First-principles data

When a neutral Cu vacancy (site 3 of 3) in MgSc6Cu5 (space group Cmmm) (36-atom cell) is calculated with DFT (PBEsol), the density of states within about 0.4 eV of the Fermi energy is 0.927 states/eV per atom. When the point defect Zn_Au (3-fold site) in trigonal Sr2Au6Ge3 (space group P31m) (1 out of 18) is calculated with rev-vdW-DF2, the density of states within about 0.4 eV of the Fermi energy is 0.393 states/eV per atom. We ran r²SCAN-L on cubic Pd3PtSn8 (space group Pm-3m) (remark: doubtful) and found that its density of states within about 0.4 eV of the Fermi energy is 0.407 states/eV per atom. When B2 UAs is calculated with DFT (PBEsol), the density of states within about 0.4 eV of the Fermi energy is 2.208 states/eV per atom, the spin polarization near the Fermi level is 76.92 % and the highest spin magnetic moment among all atomic sites is 2.196 Bohr magnetons. Experimentally, UAs (Fm-3m) has an ordered moment of 2.2 μB (for U). When tetragonal MgPd4Zn2Ga (space group P4/mmm) is calculated with DFT (r2SCAN), the density of states within about 0.4 eV of the Fermi energy is 0.297 states/eV per atom. We ran DFT (PBEsol) on the point defect Pd_Ag (9-fold site) in hexagonal CaAg4Al6 (space group P-6m2) (1 out of 12) and found that its density of states within about 0.4 eV of the Fermi energy is 0.302 states/eV per atom. When tetragonal Hf4NbC2N3 (space group I4mm) is calculated with hybrid DFT (HSE06), the density of states within about 0.4 eV of the Fermi energy is 0.243 states/eV per atom. When orthorhombic Ru7IrSi8 (space group Fmmm) is calculated with mBEEF (remark: doubtful), the density of states within about 0.4 eV of the Fermi energy is 0.289 states/eV per atom. We ran SOGGA on the point defect Sb_Ge in hexagonal Ni5Ge3 (space group P6_3/mcm) (1 out of 12) and found that its density of states within about 0.4 eV of the Fermi energy is 0.437 states/eV per atom. When the point defect Ca_Rb (10-fold site) in monoclinic Rb3As2 (space group C2/c) (1 out of 18) is calculated with HSEsol, the density of states within about 0.4 eV of the Fermi energy is 0.609 states/eV per atom. We ran BEEF-vdW on Ca6AgGa5 (space group Cmmm) and found that its density of states within about 0.4 eV of the Fermi energy is 0.505 states/eV per atom. When a neutral Pd-on-Sc antisite in Sc3Pd2In4 (space group P-6) (27-atom cell) is calculated with DFT (r2SCAN), the density of states within about 0.4 eV of the Fermi energy is 0.442 states/eV per atom.